GFN1-xTB (tight binding) predicts that TiO₂ in Pnma (remark: doubtful: it relaxed to a cell whose proportions differ from the given one's by over 8%) has an average volume per atom of 15 Å3/atom. As measured, TiO2 (P42/mnm) has a volume of 10.41 Å³/atom (diffraction).